Calculated properties

r2SCAN+SOC run on orthorhombic Au2Hf2Pd3Pt in C222, orthorhombic (remark: doubtful: it includes the strain energy of another functional's geometry) finished: formation energy = -0.82 eV atom⁻¹
HSE run on trigonal Cd4SeTe5Zn2 in P3m1, trigonal, +1.5% isotropic strain within the (0001) plane finished: calculated minimum vertical band gap = 1.373 eV, elastic strain energy = 3.546 meV/atom, average in-plane normal stress (+ tensile, − compressive) = 1.160 GPa
HSE run on trigonal Al2AsBi3In2 in P3m1, trigonal (remark: doubtful: it includes the strain energy of another functional's geometry) finished: formation energy = -0.11 eV atom⁻¹
LDA run on α-cesium antimony chloride in P-3m1, trigonal, using the Cs3As2Cl9 cell parameters finished: calculated energy band gap = 1.68 eV [measured: unstrained Cs3Sb2Cl9 (P-3m1): optical gap 2.86 eV (295 K, UV-vis absorption)]
HSE12s+SOC run on orthorhombic C2TaTi in Pmmn, orthorhombic finished: calculated energy band gap = 0.00 eV
PBEsol+D3(BJ) run on orthorhombic BrI2K2Li in Immm, orthorhombic finished: calculated minimum vertical band gap = 3.771 eV
GGA-PBEsol run on tetragonal LuSe8V2Y in I-4, tetragonal, (001) biaxial strain, ε_∥ = +1.5%, ε_⊥ = 0 (remark: without LO-TO splitting) finished: highest Γ-point phonon frequency = 331 cm^-1
r²SCAN run on tetragonal CInLuTi2 in P4/mmm, tetragonal, using the ScTi2InC cell parameters finished: calculated energy band gap = 0.00 eV
HSE run on rhombohedral Mg2S3TeZn2 in R3m, rhombohedral, +1.5% isotropic strain within the (0001) plane finished: calculated minimum vertical band gap = 1.318 eV, elastic strain energy = 3.524 meV/atom, average in-plane normal stress (+ tensile, − compressive) = 1.560 GPa
r2SCAN+D3(BJ)-ATM run on cubic Cs2H6Pd in Fm-3m, cubic finished: formation energy = -0.30 eV atom⁻¹
GGA-PBEsol run on orthorhombic GeSc3Se2 in Immm, orthorhombic, +1.5% uniaxial strain parallel to [100] finished: frequency of the lowest Γ-point optical mode (negative values denote imaginary frequencies) = 103.4 cm^-1
GGA-PBEsol run on beta-molybdenum monoboride in Cmcm, orthorhombic, +0.8% isotropic strain within the (001) plane (remark: without LO-TO splitting) finished: highest Γ-point phonon frequency = 710 cm^-1